Simulation summary

crystal	symmetry	experiment	theory	remark	result
SrLa2H8	Immm, #71	-	HSE06	-	theoretical smallest direct gap 2.92 eV; theoretical E_g^SOC 2.13 eV
Bi2O2(SeO4)	Ccce	-	r²SCAN	-	elastic stiffness C44 34.7 GPa; elastic stiffness C55 38.8 GPa; elastic stiffness C66 41.4 GPa
Sr2PdZn2P3	P63/mmc	-	r²SCAN	-	mean atoms-in-molecules (AIM) basin volume for Sr 18.6 Å^3; mean atoms-in-molecules (AIM) basin volume for Pd 22.4 Å^3; mean atoms-in-molecules (AIM) basin volume for Zn 14.6 Å^3; mean atoms-in-molecules (AIM) basin volume for P 26.7 Å^3
Mg7Pd2Zn2	C2/m, #12	-	r²SCAN	metallic, and in good metals electrons carry most of the heat	B/G 1.81; longitudinal wave velocity 5.14 km/s; shear wave velocity 2.90 km/s; average sound speed v_avg 3.22 km/s; θ_Debye 365 K; minimum lattice thermal conductivity 0.88 W/m-K
SrAlSi	P63/mmc, #194	-	r²SCAN	-	bare intraband plasma frequency ħω_p 3.76 eV; smallest principal value of unscreened ħω_p 2.83 eV; energy of the lowest-lying plasmon 12.64 eV; solar absorptance α_s (opaque) 59 %; T_vis of a 10 nm film 41 %; spectral width of the hyperbolic regime 0.09 eV
Y2Zn4GaAl3	P-4m2, #115	-	r²SCAN	-	L* 81; a* -2; color parameter b* 2; CIELAB chroma 3
EuNpO3	Pnma, #62	-	r²SCAN	-	cohesive energy E_c 6.45 eV atom⁻¹; theoretical density 9.31 g/cm3; formation energy with SOC -3.433 eV atom⁻¹
La4Ga2Ge5	P2/m, #10	-	r²SCAN	-	enthalpy of formation -0.83 eV atom⁻¹
LiZr2N3	Immm, #71	-	r²SCAN	-	Zr 4d orbital occupancy per atom 2.1; Zr 4d-band center vs. VBM (occupied states) -3.12 eV; N 2p orbital occupancy per atom 4.2; N 2p-band center vs. VBM (occupied states) -2.46 eV
rutile-type VF2	-	-	r²SCAN+U	-	slope of E_g versus pressure -0.9 meV/GPa; theoretical band-gap deformation potential dE_g/d ln V 0.10 eV; theoretical dE_g^dir/d ln V -0.03 eV; volume dependence of the magnetic moment, ∂ln m/∂ln V 0.07; bulk modulus (K) 106 GPa
K3Ni2O4	P21/m	-	r²SCAN+U shifted to the HSE06 gap	-	theoretical onset–gap separation (E_onset − E_gap) 0.08 eV; optical absorption edge at 10 μm⁻¹ (direct transitions only) 2.34 eV; optical absorption coefficient for vertical transitions at a wavelength of 589 nm 0.00 per μm; ideal solar conversion efficiency of a 0.5 micron thick PV cell without phonon-assisted absorption 12.9 %
chernovite-(Y) (YAsO4)	-	density = 4.866 g/cm³ (chernovite, single crystal, calculated from X-ray cell), bulk modulus = 142 GPa (zircon, powder, 300 K, high-pressure XRD)	r²SCAN	-	G-modulus 59.7 GPa; E-modulus 157 GPa; transverse contraction ratio 0.31; theoretical density 4.81 g/cm3; bulk modulus (K) 137 GPa; A_U 2.2
AuRu(SO4)2	P-1, #2	-	r²SCAN	-	density of states effective mass for electrons 18 m₀; effective DOS N_c (T = 300 K) 2e+21 cm^-3; spacing of the two lowest conduction bands in the spin channel of the CBM 1.11 eV; m_h* 8.6 m₀; m_dh* 9.0 m₀; effective density of states at the valence band edge at 300 K 6.8e+20 cm^-3
KAu3TiSe4	P-43m	-	r²SCAN+rVV10	-	energy separation between the two highest valence bands 0.00 eV
SrPtGa	P63/mmc, #194	-	r²SCAN	-	volume 24.1 Å³/atom
C8H7F3O6PbS	P-1, #2	-	r²SCAN+rVV10	-	mean atoms-in-molecules (AIM) basin volume for Pb 23.6 Å^3; mean atoms-in-molecules (AIM) basin volume for H 5.2 Å^3; mean atoms-in-molecules (AIM) basin volume for C 10.0 Å^3; mean atoms-in-molecules (AIM) basin volume for O 15.8 Å^3; mean atoms-in-molecules (AIM) basin volume for S 4.8 Å^3; mean atoms-in-molecules (AIM) basin volume for F 15.0 Å^3